DFT results

- NaCNS (space group Pnma): PET-MAD-S 1.6 (machine-learned potential) volume 18.9 A^3/atom; vs measured: volume 19.36 Å³/atom (diffraction)
- marcasite-type NiSe2 (space group Pnnm), (100) surface, 12.1 Å film: MS-PBEl (remark: doubtful: it includes the strain energy of another functional's geometry) surface energy per unit area 0.64 J m⁻²
- V5Ru2 (space group C2/m), (100) surface, 4.6 Å film: HSE06 hybrid DFT density of states N(E) averaged over approximately EF ± 0.2 eV 0.861 states/eV per atom
- PtNiZn₃ (space group C2/c): DFT (PBEsol) bulk modulus 166 GPa
- La₂PtPd, (11-20) film, about 8 Å thick ({110} on the underlying cubic axes), with Gd for the outermost La: HSEsol (remark: doubtful: this k-mesh is coarse for a metal) work function φ 3.56 eV
- (110) Sc₂Au₃Ag surface (space group P4mm), 7.4 Å film: HSE06 hybrid DFT (remark: doubtful: it includes the strain energy of another functional's geometry) surface energy per unit area 1.20 J m⁻²
- YbBr2 (space group Pnnm): HSE06 hybrid DFT volume 32.6 A^3/atom; vs measured: volume 33.46 Å³/atom (diffraction)
- (001) NiCu₂Sn₄ surface (space group C2/m), 5.1 Å film: HSE06 hybrid DFT (remark: doubtful: it includes the strain energy of another functional's geometry) surface energy per unit area 0.64 J m⁻²
- AgBi₃O₄Br₂ (space group Amm2): SevenNet-0 (machine-learned potential) formation energy per atom -1.08 eV atom⁻¹
- (100) Rh2O3(II)-type iron sesquioxide surface (space group Pbcn), 3.4 Å film: rigid-ion Morse (force field) surface energy per unit area 3.44 J m⁻²; vs measured: Fe2O3 (R-3c): mean surface energy 1.35 J/m² (300 K)
- Ca₂Pt₂Pd₂P₃ (space group I4̄m2): DFT (PBEsol) formation energy per atom -1.00 eV atom⁻¹
- K₄AuCuP₂ (space group C2/m): DFT (PBEsol) electron effective mass m* 0.33 mₑ